DFT results

## Ge2 Sn1 (P3m1), neutral Ge vacancy (VGe) (next to 4 Ge), 24-atom simulation cell, Ge-rich chemical potentials
GGA-PBE results
ΔE_f: 1.55 eV

## S (Pm-3m), (11-20) surface, 5.3 Å film
GGA-PBEsol results
average nearest-neighbor distance ⟨d_NN⟩: 2.413 Å
distance between the top and bottom atomic planes of the slab: 3.226 Å
smallest interatomic separation: 2.413 Å

## ordered W0.25Mo0.75 (0001) surface (R-3m), 3.7 Å thick film
PET-OMat-S (machine-learned potential) results
γ_surf: 2.99 J/m2

## ordered Ba0.5Sr0.5HfO3 (Cmmm)
HSE results
calculated VBM–CBM gap: 5.16 eV

## CsCl-type TiRu, Sc dopant on a Ti site (ScTi), 1 of 16 replaced
GGA-PBE results
electronic DOS in a window of about ±0.4 eV centered on the Fermi energy: 0.282 states/eV per atom

## ordered Sn0.25Ge0.75S0.25Se0.75 (Pm), neutral antisite S on the Ge sublattice (SGe) (site 2 of 3), pure-element reservoirs, 32-atom supercell
PET-MAD-S 1.6 (machine-learned potential) results
remark: doubtful: it includes the strain energy of another functional's geometry
ΔE_f: 1.33 eV

## HfZrSi2O8 (I-4m2), Ta substituting for Hf, 1 in 4
GGA-PBE results
remark: doubtful
ΔE_sub: 3.86 eV

## Na4 S4 Sn1 (001) surface (P-42_1c), 6.9 Å thick film
r²SCAN results
remark: doubtful: it includes the strain energy of another functional's geometry
γ_surf: 0.43 J/m2

## ordered Hf0.5Ti0.5SeTe (Pm), As dopant on a Te site (AsTe) (next to 1 Hf and 2 Ti), 1 of 8 replaced
r2SCAN+D3(BJ) results
cell length a: 6.432 Å
lattice parameter b: 3.734 Å
unit-cell parameter c: 6.449 Å
⟨d_NN⟩ (dopant site, 3-fold coordination): 2.570 Å
per-atom volume change ΔV/V_0: -1.583 %

## Al1 As3 Ga1 In1 (11-20) surface (P3m1), 6.2 Å thick film
revPBE results
γ_surf: 0.52 J/m2

## Au3 In1 (I4/mmm)
PET-OMAD-S (machine-learned potential) results
volume: 17.9 Å3/atom
observed: Au3 In1 (Pmmn): volume = 17.98 Å³/atom (diffraction)

## γ-Y2Si2O7 (010) surface, 16.2 Å thick film
GGA-PBEsol results
γ_surf: 1.09 J/m2